r2SCAN meta-GGA gives neutral antisite In on the As sublattice (InAs) (site 1 of 4) in As$_4$Ga$_3$In$_3$P$_2$ (space group P1) (24-atom cell) an average nearest-neighbor outward relaxation at the defect site of 0.115 angstrom and a maximum host-atom displacement of 0.177 angstrom. HSE06 hybrid DFT predicts that the alpha-polonium (311) surface (11.9 Å film) (remark: doubtful: it includes the strain energy of another functional's geometry) has a surface formation energy of 0.2 J m⁻². HSE06 hybrid DFT gives the Pb$_4$SSe$_4$Sn (100) surface (space group I4/m) (4.8 Å film) a calculated electronic band gap of 0.8 eV. PET-OMAD-S+D3(BJ) (machine-learned potential) gives a neutral Hf-site vacancy (VHf) in HfI$_3$ (hafnium triiodide) (space group P$\bar{3}$1m) (24-atom cell, I-rich) an energy of formation of -4.1 eV. HSE06 hybrid DFT gives a neutral In-on-Te antisite in In2STe2 (space group Fdd2) (30-atom cell, from the pure elements) (remark: doubtful: it includes the strain energy of another functional's geometry) an energy of formation of 1.9 eV. optB88-vdW predicts that the Ca$_3$CuRh (001) surface (space group Pmmn) (6.5 Å film) (remark: doubtful) has a density of states N(E) averaged over approximately E$_F$ ± 0.2 eV of 0.325 states/eV per atom. HSE06 hybrid DFT gives the CrLa$_2$O$_6$ (001) surface (space group C2/c) (4.0 Å film) a calculated minimum direct energy gap of 4.120 eV. Measurements on bulk CrLa2O6 (C2/c) find a band gap of 2.39 eV (powder, diffuse reflectance absorption edge). HSE06 hybrid DFT predicts that a Te-on-Se substitution (TeSe) (next to 3 Mo) in Mo$_3$S$_4$Se$_4$W (space group Pmm2) (1 in 8) has a calculated largest energy gap near the Fermi level of 1.310 eV and a calculated E$_{LUMO}$ − E$_{HOMO}$ of 1.310 eV. HSE12s gives Sn substituting for Ga in TiRhPdGa (space group I-4m2) (1 in 8) a density of states N(E) averaged over approximately E$_F$ ± 0.4 eV of 0.430 states/eV per atom. HSE06 hybrid DFT predicts that a neutral Sn vacancy (site 3 of 4) in Sn12GeSiO16 (space group P3m1) (30-atom cell, from the pure elements) (remark: doubtful: it includes the strain energy of another functional's geometry) has an energy of formation of 3.7 eV. optPBE-vdW gives Cu$_3$Mo$_2$Pt$_6$W (space group Cmmm) an atomic volume of 15 Å3/atom. GGA-PBEsol gives Br$_4$Cs$_2$F$_2$Ir (space group C2/m) a density of states N(E) averaged over approximately E$_F$ ± 0.4 eV of 0.511 states/eV per atom, a spin polarisation near the Fermi level of -49.67 % and a maximum local spin moment of 0.505 Bohr magnetons. HSE06 hybrid DFT gives the (110) surface of Pb2Sn2SSe3 (space group P4mm) (9.0 Å film) an electron affinity (EA) of 3.4 eV. GGA-PBEsol gives Lu$_4$Na$_4$S$_7$Se (space group R3m) a ΔE$_f$ of -1.8 eV per atom. GGA-PBEsol gives a vanadium-on-Mn substitution in Au$_2$MgMn (space group P4/mmm) (1 in 8) a spin polarisation near the Fermi level of -6.76 % and a maximum local spin moment of 3.925 Bohr magnetons. GGA-PBEsol predicts that the (11-20) surface of Hf2AsP (space group P63/mmc) (9.2 Å film) has a ⟨d$_{NN}$⟩ of 2.518 angstrom, a vertical distance between the film's topmost and bottommost nuclei of 7.694 angstrom and a separation of the closest pair of atoms of 2.431 angstrom.